Crystal, Space group, System, Functional, Remark, Result, expt.
rhombohedral CaTiBr6, "R-3, no. 148", -, PBEsol, -, onset of strong absorption (10 per μm) 1.602 eV; reflectance at 589 nm 27.92 %; refractive index at 589 nm 2.133; extinction coefficient at 589 nm 1.421; refractive index at 193 nm 1.861; extinction coefficient at 193 nm 0.906, -
tetragonal Ac2HfN2S2, "I4/mmm, no. 139", -, PBEsol, doubtful, static dielectric constant 108.3, -
TaSi5Ge6, C222, -, PET-OMat-S (machine-learned potential), without LO-TO splitting, highest zone-center phonon 376 cm-1, -
cubic MgZrRhIn, "F-43m, no. 216", -, PBEsol+DMFT, -, largest lasting moment of a d shell in the paramagnet 0.001 μB; largest instantaneous moment of a d shell 1.102 μB, -
trigonal Nb4V2Mo3, "P-3m1, no. 164", -, r2SCAN, -, volume 16.1 Å³/atom, -
orthorhombic AlBiS, "Cmc21, no. 36", -, r2SCAN, -, lattice constant a 3.452 Å; lattice constant b 15.42 Å; lattice constant c 6.231 Å; density 5.367 g/cm³; mean distance to the nearest neighbour 2.434 Å; shortest distance from Al to its first shell of neighbours 2.277 Å, -
trigonal NiPtO4, "P-3m1, no. 164", "-3% uniaxial deformation along [0001], cell otherwise fixed", HSE06, -, electron effective mass 1.09 m_e, -
MgPb3S4, C2/m, -, PET-OMat-S (machine-learned potential), without LO-TO splitting, highest zone-center phonon 249 cm-1, -
orthorhombic Sc2Fe2Al, "Immm, no. 71", -, PBEsol, -, bulk modulus 117 GPa, -
Fe4TiSi3, P4/mmm, -, TPSS, doubtful: it includes the strain energy of another functional's geometry, formation energy -0.70 eV/atom, -
trigonal HfNbS3Te, "P3m1, no. 156", -0.75% strain applied along the [1-100] axis, rev-vdW-DF2, -, volume 22.0 Å³/atom, -
HgCd6S7, R3m, -, r2SCAN, -, volume 25.6 Å³/atom, -
LuNi2 Laves phase, Fd-3m, -, MACE-MPA-0 (machine-learned potential), -, longitudinal speed of sound in a polycrystal 4.084 km/s; transverse speed of sound in a polycrystal 2.129 km/s; elastic Debye temperature 288.9 K, "LuNi2 (F-43m): Debye temperature = 278 K (polycrystal, calorimetric, Cp/T against T² below 4 K)"
Mn2S3, R-3c, at 1.5 GPa, HSE06, -, magnetic moment 0.00 μB/atom, -
orthorhombic CaCd2SSe2, "Imm2, no. 44", -, PET-OMat-S (machine-learned potential), -, formation energy -1.02 eV/atom, -
trigonal CsHgTlCl6, "P312, no. 149", -, r2SCAN, doubtful, hole mass (harmonic mean over directions) 4.684 m_e, -
monoclinic Fe3CoPd2, "C2/m, no. 12", -, EAM (force field), without LO-TO splitting, highest zone-center phonon 253 cm-1, -
hexagonal MoNi5, "P-62m, no. 189", P = 15 GPa, PBEsol, -, volume 10.5 Å³/atom, -
Nb2Ni5Pd5, Pmmm, -, PBEsol, -, formation energy -0.24 eV/atom, -
hexagonal Hf3Zr3PtSb2, "P-62m, no. 189", +1% (0001) biaxial strain, r2SCAN, -, lattice constant a 7.869 Å; lattice constant c 3.664 Å; density 10.55 g/cm³; mean distance to the nearest neighbour 2.866 Å; shortest distance from Hf to its first shell of neighbours 2.684 Å; longest distance from Hf to its first shell of neighbours 2.684 Å, -
wolframite-type gallium tantalate, "P2/c, no. 13", "under biaxial strain of +2% in the (010) plane, other dimensions fixed", DD-RSH-CAM, -, calculated smallest direct gap 6.431 eV, -
orthorhombic Rb3TlNa2Li2Te4, "Fmm2, no. 42", -, PBEsol, -, formation energy -0.89 eV/atom, -
monoclinic InGaAl3Sb5, "Cm, no. 8", +1.6% (001) biaxial strain, r2SCAN, -, "hole mass (harmonic mean over directions) 0.144 m_e; energy relative to the unstrained cell 4.154 meV/atom; mean in-plane stress, positive in tension 1.351 GPa", -
Fe2AlB2, Cmmm, +3.6% uniaxial strain along [100], HSE06, -, calculated band gap 0.00 eV, "unstrained Fe2AlB2 (Cmmm): band gap = 0 eV (metallic, no gap)"
triclinic Al4B2N2As3P, "P1, no. 1", -, r2SCAN, -, volume 14.9 Å³/atom, -
triclinic CoGa2SSe3, "P1, no. 1", -, PET-OMat-S+D3(BJ) (machine-learned potential), not the ground state, bulk modulus 49 GPa, -
trigonal Ca2YS3, "P-3m1, no. 164", -, LDA, -, bulk modulus 80 GPa, -
tetragonal Ti2Ag5, "I4/mmm, no. 139", -, PET-OMat-S (machine-learned potential), -, elastic constant C44 44.73 GPa; Poisson's ratio (Hill average) 0.364; longitudinal speed of sound in a polycrystal 3.862 km/s; transverse speed of sound in a polycrystal 1.784 km/s; elastic Debye temperature 229.9 K, -
cubic Ag7Cu, "Fm-3m, no. 225", -, EAM (force field), -, volume 16.6 Å³/atom, -
tetragonal V5Se4, "I4/m, no. 87", +0.75% (001) biaxial strain, r2SCAN, -, "energy relative to the unstrained cell 1.173 meV/atom; mean in-plane stress, positive in tension 1.764 GPa", -
monoclinic Cd2Al3GaTe8, "C2, no. 5", -, SCAN, doubtful, electron effective mass 0.50 m_e, -
MnInGe, I4mm, -, PBEsol+SOC, -, magnetic moment 0.90 μB/atom, -